Computed values

YAl3N4 (space group P3m1), on the lattice of InAl3N4 by AM05 -> calculated band gap Eg 2.42 eV
rhombohedral TaInO₂ (space group R3̄m) by DFT (PBE) (remark: doubtful: it relaxed to a cell whose proportions differ from the given one's by over 8%) -> calculated band gap Eg 0.00 eV
orthorhombic MoW₂O₉ (space group Cmmm), +2.25% biaxial strain in (001), no Poisson relaxation by HSE06@PBE -> calculated direct band gap 2.376 eV
trigonal ZnMgO₂ (space group P3m1), biaxial ε∥ = -1.5%, (0001) plane by DFT (PBE) -> min. optical phonon freq. at Γ (imag. as negative) 125.5 cm^-1, mean electronic dielectric constant ε∞ 3.735, n_avg (long-wavelength limit, mean over directions) 1.933
rhombohedral In₃TiO₆ (space group R3) by MACE-MPA-0 (machine-learned potential) -> enthalpy of formation -2.01 eV per atom
Bi₂SnTe₄, sheet, in the unit cell of GeBi₂Te₄ by WC -> IP 4.87 eV
delta1-MoN by PET-OMat-S (machine-learned potential) (remark: doubtful: it includes the strain energy of another functional's geometry) -> energy relative to the NiAs-type phase 81.46 meV per atom
trigonal WHfSi (space group P3m1) by PET-OMat-S (machine-learned potential) -> V/N 18.0 Å³/atom
Si2GeO6 (space group C222), +1.6% biaxial strain in the (001) plane by DFT (PBEsol) -> E(ε) − E(0) 2.467 meV per atom, half-trace of the in-plane stress tensor (compression negative) 1.841 GPa
monoclinic NbTi₃Hf₂N₆ (space group Cm) by DFT (PBE) -> electronic density of states near the Fermi level (within about 0.4 eV) 0.371 states/eV per atom
VSnSSe3 (space group P3m1) by PBE+D3(BJ) -> enthalpy of formation -0.50 eV per atom
bcc Al by revPBE -> V/N 17.2 Å³/atom; vs experiment: Al (Fm-3m): volume = 16.60 Å³/atom (diffraction)